Compound & Space group & System & Functional & Remark & Result & observed \\
\hline
Si:Ga (N_Ga = 10^19.71 cm⁻³, T$_{growth}$ = 1200 °C) & - & - & our DFT code (r2SCAN) & an upper limit & log10(compensating charge concentration [cm^-3]) 12 & - \\
GaP–InP alloy (45% InP) doped with Be to 10^18.27 cm⁻³, grown at 1000 °C, anion share 0.55 and a hydrogen partial pressure of 10^−1 bar, with a post-growth anneal at 475 °C & - & - & our DFT code (r2SCAN) & - & log10 of the free hole concentration p in cm⁻³ 18.17; log10(compensating charge concentration [cm^-3]) 12.82; supersaturation Δμ -0.611 eV & - \\
orthorhombic ZrGa$_{2}$ & No. 63 & - & DFT (r2SCAN) & - & K$_{0}$ 106 GPa & - \\
AcAlGe & Imma & (100) surface & DFT (r2SCAN) & - & γ$_{surf}$ 1.0 J/m2 & - \\
tetragonal LuOBr (lutetium oxide bromide) & No. 129 & (001) surface & r2SCAN+rVV10 & - & valence band maximum below the vacuum level 7.5 eV & - \\
rhombohedral RbAgCl$_{2}$ & No. 166 & - & r2SCAN+rVV10 & - & V/N 40 Å³ per atom & - \\
30 nm of Si with 1×10²¹ cm⁻³ As on 1×10¹⁸ cm⁻³ B, after 0.012 s at 1250 °C with 2 times the interstitials & - & - & VASP (LDA) & - & dopant drive-in 4.89 nm; sheet resistance R$_{sq}$ 178 Ω/sq; junction steepness 0.637 nm/decade; active dopant conc. (surface) 25.1 10¹⁹ cm⁻³ & - \\
orthorhombic CrO$_{3}$ (chromic anhydride) & No. 40 & - & r2SCAN+U & - & heat of formation -1.5 eV atom⁻¹ & formation enthalpy = -589.5 kJ/mol (orthorhombic, 298 K) \\
tetragonal Th$_{2}$Pt$_{2}$In & No. 127 & - & DFT-PBE & - & mass per unit volume 13.22 g/cm³; formation energy ΔE$_{cp}$ relative to the most competing phases -40 meV atom⁻¹; cohesive energy 6.29 eV atom⁻¹; total density of states (TDOS) at E$_{F}$ 0.69 per eV per atom & - \\
orthorhombic MgH$_{2}$F$_{4}$ & No. 31 & - & r2SCAN+rVV10 & - & mass per unit volume 2.64 g/cm³; formation energy ΔE$_{cp}$ relative to the most competing phases 14 meV atom⁻¹; cohesive energy 4.04 eV atom⁻¹ & - \\
tetragonal CaY$_{2}$SnC & No. 123 & (001) surface & RPBE & - & ΔE$_{ads}$ of undissociated N$_{2}$ at the RPBE level -0.80 eV & - \\
orthorhombic CoNiSi & No. 62 & - & DFT (r2SCAN) & - & heat of formation -0.4 eV atom⁻¹ & - \\
tetragonal PtIn$_{3}$ & No. 136 & (001) surface & DFT-PBE & - & electron work function 4.0 eV & - \\
trigonal ZrBrCl & No. 164 & - & r2SCAN+D4 & - & V/N 24 Å³ per atom & - \\
CaScGe2 & P21/m & - & DFT-PBEsol & - & net magnetization 0.0 μB per atom & - \\
α-cristobalite silicon(IV) oxide & No. 92 & - & r2SCAN+rVV10 & - & net magnetization 0.0 μB per atom & - \\
CsTh3As4 & R-3m & - & DFT (r2SCAN) & - & net magnetization 0.0 μB per atom & - \\
tetragonal YNiP & No. 109 & (112) surface & DFT (r2SCAN) & - & adsorption energy of intact CH$_{4}$ (r²SCAN) -0.16 eV; adsorption energy ΔE$_{ads}$ of CH$_{4}$ dissociated into neighboring fragments, calculated with r2SCAN -0.14 eV & - \\
rock-salt zirconium(III) nitride & No. 225 & - & r2SCAN+rVV10 & - & mass per unit volume 7.29 g/cm³; cohesive energy 7.41 eV atom⁻¹; total density of states (TDOS) at E$_{F}$ 0.32 per eV per atom & density = 7.3 g/cm³ (B1, X-ray), cohesive energy = 7.48 eV per atom (NaCl type) \\
boron-doped diamond (C) with [B] = 10^19.05 cm⁻³ grown at 1700 °C & - & - & VASP (PBEsol) & in holes, at the solubility limit & common logarithm of the doping limit per cubic centimetre 20.32 & - \\
SiC: 4H-SiC with 3 Si added and 2 C removed, structure eb98d3 & - & - & DFT (r2SCAN) & - & energy relative to the starting structure -0.80 eV & - \\
monoclinic NaAs$_{2}$F$_{7}$ & No. 5 & - & DFT (r2SCAN) & - & calculated bandgap 5.5 eV & - \\
perovskite potassium trifluoromagnesate & No. 221 & - & DFT (r2SCAN) & - & mass per unit volume 3.17 g/cm³; formation energy ΔE$_{cp}$ relative to the most competing phases -24 meV atom⁻¹; cohesive energy 4.62 eV atom⁻¹ & density = 3.188 g/cm³ (cubic perovskite, 293 K, X-ray density) \\
BaNdAgS3 & Cmcm & - & hybrid DFT (HSE06) & 4f levels left out & calculated bandgap 2.4 eV & - \\
zinc-doped GaSb with a dopant concentration of 10^19.26 cm⁻³, annealed at 350 °C after growth at 400 °C, an anion share of 0.55 and a hydrogen partial pressure of 10^−4 bar & - & - & our DFT code (r2SCAN) & - & log10 of the free hole concentration p in cm⁻³ 19.26; base-10 logarithm of the equilibrium solubility in cm⁻³ 20.55; supersaturation Δμ -0.573 eV & - \\
niobium-doped WS$_{2}$ with a dopant concentration of 10^20.5 cm⁻³, annealed at 425 °C after growth at 1100 °C, an anion share of 0.75 and a hydrogen partial pressure of 10^−3.5 bar & - & - & HSE06 defect energies in mass action & hydrogen from H2 or its compound with the anion, whichever gives it the lower chemical potential & log10 of the free hole concentration p in cm⁻³ 20.50; base-10 logarithm of the equilibrium solubility in cm⁻³ 20.63; supersaturation Δμ -0.0888 eV & - \\
hexagonal LaNi$_{2}$Cu$_{3}$ & No. 191 & - & DFT (r2SCAN) & - & net magnetization 0.0 μB per atom & - \\
Li2PtO3 & C2/m & - & DFT (r2SCAN) & - & K$_{0}$ 118 GPa & - \\
tetragonal GaZrSe & No. 129 & - & r2SCAN+rVV10 & - & heat of formation -1.1 eV atom⁻¹ & - \\
hexagonal Be$_{3}$N$_{2}$ (triberyllium dinitride) & No. 194 & - & r2SCAN+rVV10 & - & V/N 7 Å³ per atom & Be3N2 (Ia-3): volume = 6.75 Å³/atom (diffraction) \\
rhombohedral V$_{2}$AlB$_{5}$ & No. 166 & - & DFT (r2SCAN) & - & highest magnetic moment on any atom 0.60 μB; μ$_{0M}$ 0.00 T; magnitude of the spin polarisation P at the Fermi energy 0.0 %; energy of the lowest non-ferromagnetic order relative to the ferromagnetic state -5.7 meV per magnetic atom & - \\
Zr3Ga2 & P4/mbm & - & DFT (r2SCAN) & - & K$_{0}$ 116 GPa & - \\